Computed values

In<sub>4</sub>HgP<sub>4</sub>S (space group R3m, No. 160), (11-20) surface, 6.2 Å thick layer; DFT (PBEsol); ionization energy: 5.31 eV
RbKS (space group Pnma), (110) surface, 10.6 Å film; DFT-LDA; ionization energy: 2.85 eV
AuBa<sub>2</sub>P (space group R-3m, No. 166), (11-20) surface, 18.5 Å thick layer; DFT (PBEsol); ionization energy: 3.27 eV
Cd3S2Te (space group P3m1), (11-20) surface, 6.4 Å film; HISS+SOC; ionization energy: 6.24 eV
AuKO<sub>2</sub> (space group Cmcm, No. 63), (100) surface, 8.7 Å thick layer; WC; ionization energy: 3.58 eV
HgCaBr<sub>2</sub> (space group R-3m, No. 166), (11-20) surface, 8.3 Å thick layer; HSE06 hybrid DFT; ionization energy: 5.59 eV
MnTeMoO6, N substituting for O (3-fold site) in a sheet, 1 in 24; DFT (PBEsol) (remark: not the ground state; doubtful); ionization energy: 5.68 eV
SnCl2 (space group C2/m), sheet, 1 layer; HSE12 (remark: doubtful: the cells may differ in a second way, such as a distortion that only some of them made, so their differences needn't come from the stated change); ionization energy: 7.08 eV; vs experimental value: SnCl2 (Pnma): ionisation energy = 6.6 eV (film, UPS)
Sn2S2SeTe (space group Pm), sheet, 1 layer; r²SCAN+D3(BJ) (remark: doubtful); ionization energy: 5.84 eV
Na<sub>2</sub>CsF<sub>3</sub> (space group Immm, No. 71), (010) surface, 6.9 Å thick layer; r2SCAN meta-GGA; ionization energy: 6.19 eV
Cd<sub>4</sub>NaP<sub>3</sub> (space group R-3m, No. 166), (11-20) surface, 8.6 Å thick layer; DFT (PBEsol); ionization energy: 4.56 eV
tetragonal In₂GaAlTe₄ (space group I4̄2m), (100) surface, film thickness 8.3 Å; r2SCAN meta-GGA; ionization energy: 5.43 eV
Ba2Se3 (space group I41md), (110) surface, 10.7 Å film; DFT (PBEsol); ionization energy: 4.71 eV
MgCN<sub>2</sub>, (11-20) thin film, ca. 8 Å thick; DFT-LDA; ionization energy: 5.57 eV
CuScO<sub>2</sub>, (11-20) thin film, ~10 Å thick, outermost Sc replaced by Y; HSE06 hybrid DFT; ionization energy: 3.91 eV
Sr<sub>3</sub>AsSb (space group Pmmn, No. 59), (100) surface, 9.5 Å thick layer; DFT (PBEsol); ionization energy: 3.11 eV
Ti<sub>2</sub>Hf<sub>3</sub>S<sub>2</sub>Se<sub>8</sub> (space group C2/m, No. 12), two-dimensional structure, thickness 1 layer; rVV10; ionization energy: 5.56 eV
Li<sub>2</sub>NaSb (space group Fm-3m, No. 225), (110) surface, 21.5 Å thick layer; DFT (PBEsol); ionization energy: 3.73 eV
Mo<sub>5</sub>Se<sub>8</sub>Te<sub>2</sub>, two-dimensional structure; r2SCAN meta-GGA; ionization energy: 5.34 eV
NaHClBr (space group Cm, No. 8), (010) surface, 4.4 Å thick layer; r2SCAN meta-GGA; ionization energy: 7.46 eV
AlCuNiZr (space group F-43m, No. 216), (110) surface, 4.3 Å thick layer; mTASK; ionization energy: 3.57 eV
CaOCl (space group C2/m, No. 12), two-dimensional structure, 2 layers thick; rVV10; ionization energy: 7.50 eV
In<sub>2</sub>SSe<sub>2</sub> (space group C2/m, No. 12), two-dimensional structure, 2 layers thick; TM; ionization energy: 6.19 eV
LuSeO<sub>3</sub>F (space group P2<sub>1</sub>/m, No. 11), (100) surface, 8.5 Å thick layer; DFT (PBEsol); ionization energy: 7.33 eV